Calculated properties

HISS run on monoclinic Li6YLuP4 [C2/m] finished: calculated bandgap energy = 1.09 eV
HSE06+D3(BJ) run on monoclinic SnPtS3Se [Cm], +2% uniaxial strain along [001] finished: calculated bandgap energy = 1.10 eV
DFT-r2SCAN run on delafossite copper gallium oxide, at 7.5 GPa finished: calculated bandgap energy = 1.48 eV [experiment: CuGaO2 (R-3m) at ambient pressure: band gap 2.55 eV (powder, optical absorption)]
DFT-HSE06 run on orthorhombic Cu2CdSiSe4 [Pmn21], +6.75% shear strain between [100] and [001] finished: calculated bandgap energy = 1.52 eV
DFT-r2SCAN run on orthorhombic Ba2CuO3 [Immm], -1% uniaxial strain along [001] finished: calculated bandgap energy = 0.00 eV
DD-PBE0 run on trigonal Al2PAs [P3m1], at 2 GPa finished: calculated bandgap energy = 2.30 eV
HSE12s run on orthorhombic SiGe2 [Pnnm] finished: calculated bandgap energy = 0.00 eV
PBEsol+DMFT run on Ti2SeO [P-62m] finished: calculated bandgap energy = 0.00 eV
evGW@r2SCAN run on MgSc2GeO6 [R-3] finished: calculated bandgap energy = 8.20 eV
DFT-HSE06 run on cubic In3AlN4 [P-43m], -1% biaxial strain in the (001) plane finished: calculated bandgap energy = 1.53 eV
DFT-PBEsol run on trigonal SnGe2 [P-3m1], -0.5% biaxial strain in the (0001) plane finished: calculated bandgap energy = 0.00 eV
DFT-HSE06 run on rhombohedral PdNiF6 [R-3], +2.25% shear strain between [0001] and [11-20] (remark: doubtful: the k-points may have missed a band edge, or a crossing of bands) finished: calculated bandgap energy = 3.57 eV
DFT-HSE06 run on monoclinic BaZrAs2O8 [C2/m] finished: calculated bandgap energy = 5.81 eV
DFT-HSE06 run on Zr6ZnP2 [P-62m] finished: calculated bandgap energy = 0.00 eV
r2SCAN+D3(BJ)-ATM run on trigonal RbGeSbBr6 [P312], -1% uniaxial strain along [0001] finished: calculated bandgap energy = 2.93 eV
DFT-HSE06 run on CdZn2SSe2 [Cm] finished: calculated bandgap energy = 2.13 eV